Computed values

## Bi₂OS₂ (space group P4/nmm, tetragonal)
DD-RSH-CAM with spin-orbit coupling results
theoretical band gap: 0.67 eV
lab value: optical gap 0.99 eV (from a Tauc plot that assumes a direct transition, at an unstated temperature, by diffuse reflectance, on a powder)

## ZnBe4S5 (space group P21)
HSE results
theoretical band gap: 4.81 eV

## Ca₂Nb₂O₇ (space group Cc, monoclinic)
HSE results
theoretical band gap: 3.20 eV
lab value: Ca2Nb2O7 (phase not stated): band gap 4.3 eV (powder)

## K₂Ti₂O₅ (space group C2/m, monoclinic)
HSE results
theoretical band gap: 5.04 eV

## SrSn₂Se₃ (space group P3̄m1, trigonal)
HSE results
theoretical band gap: 0.79 eV

## LaPaN₂Se (space group I4mm, tetragonal)
HSE results
theoretical band gap: 2.44 eV

## ordered Na₂.₅Li₀.₅BP₂ (space group P1̄, triclinic)
GW (G0W0 from r2SCAN) results
theoretical band gap: 3.30 eV

## InAlTe₃ (space group Cc, monoclinic)
r2SCAN+rVV10 results
theoretical band gap: 1.21 eV

## rock-salt AgBr (space group Fm-3m)
HSE results
theoretical band gap: 2.02 eV
lab value: band gap 2.5 eV (powder, UV-vis diffuse reflectance)

## CuBe₂BS₄ (space group I4̄2m, tetragonal)
HSE results
theoretical band gap: 3.37 eV

## ThZrN₂S (space group P3m1, trigonal)
HSE results
theoretical band gap: 2.10 eV

## ordered Hg₀.₂₅Zn₀.₇₅ (space group P6₃/mmc, hexagonal)
r²SCAN results
theoretical band gap: 0.00 eV

## Cd₇Te₆Br₂ (space group P4̄m2, tetragonal), start: r²SCAN
GW (G0W0 from r2SCAN) results
theoretical band gap: 1.94 eV

## TlAgZnTe2 (space group I-4m2)
r2SCAN+rVV10 results
theoretical band gap: 0.31 eV

## YScAu₂Si₂ (space group P6̄m2, hexagonal)
r²SCAN results
theoretical band gap: 0.00 eV

## K2TiS2F2 (space group C2/m)
HSE results
theoretical band gap: 1.69 eV

## GeOsS (space group Pmn2₁, orthorhombic)
HSE results
theoretical band gap: 1.42 eV

## tetragonal BiOBr
HSE06+D3 results
theoretical band gap: 3.01 eV
lab value: band gap 2.87 eV

## KIrTe₂ (space group R3̄m, rhombohedral)
QSGW results
theoretical band gap: 1.59 eV

## WTc₂Sn (space group Fm3̄m, cubic)
r²SCAN results
theoretical band gap: 0.00 eV

## Bi₂Pt₂O₇ pyrochlore
GGA-PBEsol results
theoretical band gap: 0.67 eV

## CsBeI₃ (space group Immm, orthorhombic), start: r²SCAN
GW (G0W0 from r2SCAN) results
theoretical band gap: 6.37 eV

## laurite (RuS₂)
HSE results
theoretical band gap: 1.73 eV
lab value: band gap 1.4 eV

## Sb₂SiO₅ (space group C2/c, monoclinic)
an optimally tuned hybrid with spin-orbit coupling results
theoretical band gap: 5.43 eV

## HfSeI₂ (space group Pnma, orthorhombic)
HSE results
theoretical band gap: 1.81 eV

## K₂AuAs (space group Cmcm, orthorhombic)
DD-r2SCANH with spin-orbit coupling results
theoretical band gap: 1.80 eV

## LiBaCd₃P₃ (space group R3m, rhombohedral)
HSE results
theoretical band gap: 1.48 eV

## Ba₂PI (space group R3̄m, rhombohedral)
G0W0 with spin-orbit coupling results
theoretical band gap: 2.33 eV

## NaVO₂(OH)₂ (space group Pc, monoclinic)
r²SCAN results
theoretical band gap: 3.43 eV

## SrHgTeS (space group Cmc2₁, orthorhombic)
G0W0 with spin-orbit coupling results
theoretical band gap: 1.47 eV

## ZnAlSbSe (space group Pmm2)
HSE results
theoretical band gap: 1.23 eV

## KH₄ClF₄ (space group P4/nbm, tetragonal)
HSE results
theoretical band gap: 7.57 eV